DFT results

Q: What does PET-MAD-S 1.6+D3(BJ) (machine-learned potential) give for 2H-AgGaO2 in P63/mmc (-2.4% biaxial strain in the (0001) plane)?
A: The E$_{strained}$ − E$_{unstrained}$ is 14.53 meV per atom and the mean in-plane stress σ$_∥$ (positive = tensile) is -8.632 GPa.

Task: estimate the r2SCAN meta-GGA result for α-Ti.
Answer: volume 17.3 Å3/atom
When it is measured, the volume is 17.64 Å³/atom (diffraction).

Q: What does PBE+U give for Mn$_3$SbF$_{12}$ in Im$\bar{3}$m, #229?
A: The largest single-site spin moment (m$_{max}$) is 4.460 μ_B.

Q: What does GFN1-xTB (tight binding) give for SnSi$_5$C$_6$ in Cm, #8 (-3% biaxial strain in the (001) plane, other dimensions held)?
A: The orientationally averaged effective hole mass (harmonic average) is 0.789 m_0, the E$_{strained}$ − E$_{unstrained}$ is 34.62 meV per atom and the mean in-plane stress σ$_∥$ (positive = tensile) is -17.14 GPa.

Task: estimate the DFT-LDA result for ScAgO$_3$ in P6$_3$cm, #185 (at 8 GPa).
Answer: computed VBM–CBM gap 0.00 eV

Task: estimate the r2SCAN meta-GGA result for GaSe in I4/mcm, #140 (-2.4% uniaxial strain along [110]).
Answer: E$_{strained}$ − E$_{unstrained}$ 2.315 meV per atom and uniaxial stress (tension positive) -1.189 GPa

Task: estimate the SevenNet-l3i5 (machine-learned potential) result for AlInO$_3$ in R$\bar{3}$c, #167 (remark: without LO-TO splitting).
Answer: top zone-centre optical mode 697 1/cm

Q: What does DFT-LDA give for TiIrO$_3$ in R3c, #161?
A: The calculated density is 9.300 g cm⁻³, the mean nearest-neighbor separation is 1.968 Å, the unit-cell parameter a is 4.822 Å, the c is 15.33 Å and the mean distance between the iridium site and the 6 closest atoms is 2.072 Å.

Q: What does DFT (PBE) give for Au in Fm-3m?
A: The mean density of states in a window of roughly ±0.2 eV centred on E$_F$ is 0.291 states/eV per atom and the average Fermi velocity is 13.29 10⁵ m/s.

Task: estimate the MACE-MPA-0 (machine-learned potential) result for RuAl2 in I4/mmm (-1% uniaxial strain along [100]).
Answer: volume 13.7 Å3/atom

Task: estimate the r2SCAN meta-GGA result for trirutile-type MgTa$_2$O$_6$.
Answer: orientationally averaged effective hole mass (harmonic average) 1.931 m_0

Q: What does PET-OMat-S (machine-learned potential) give for CuPt-ordered InGaSb$_2$ in R3m, #160 (+2% biaxial strain in the (11-20) plane, other dimensions held)?
A: The E$_{strained}$ − E$_{unstrained}$ is 7.432 meV per atom and the mean in-plane stress σ$_∥$ (positive = tensile) is 1.699 GPa.

Task: estimate the PET-MAD-S 1.6 (machine-learned potential) result for W$_3$Mo$_2$ in Fmmm, #69 (-3% biaxial strain in the (001) plane).
Answer: E$_{strained}$ − E$_{unstrained}$ 38.40 meV per atom and mean in-plane stress σ$_∥$ (positive = tensile) -13.37 GPa

Task: estimate the DFT (PBE) result for ZnS in P63/mmc (remark: without LO-TO splitting).
Answer: top zone-centre optical mode 280 1/cm
As measured, ZnS (F-43m) has a highest zone-centre phonon of 278 cm⁻¹ (at 16 K, by Raman scattering).

Task: estimate the PBE+D3(BJ) result for Mg$_3$Zn$_5$O$_8$ in P3m1, #156.
Answer: conduction-band effective mass 0.26 m_0

Q: What does DFT (PBEsol) give for BaSrSnTiO$_6$ in Pmmm, #47 (+1% uniaxial strain along [001])?
A: The conduction-band effective mass is 0.40 m_0.